Bi₂O₃ (R3̄c, No. 167) / PET-OMat-S (machine-learned potential) / volume per atom 16.8 Å³/atom; vs expt.: Bi2O3 (P-421c): volume = 16.88 Å³/atom (diffraction)
PtRhW₆ (P4/mmm, No. 123) / DFT-PBEsol / volume per atom 15.3 Å³/atom
rutile-type ZrO₂ / DFT (LDA) / volume per atom 12.4 Å³/atom; vs expt.: ZrO2 (P21/c): volume = 11.74 Å³/atom (diffraction)
ZnHf₂ (I4/mmm, No. 139) / DFT-PBEsol / volume per atom 19.0 Å³/atom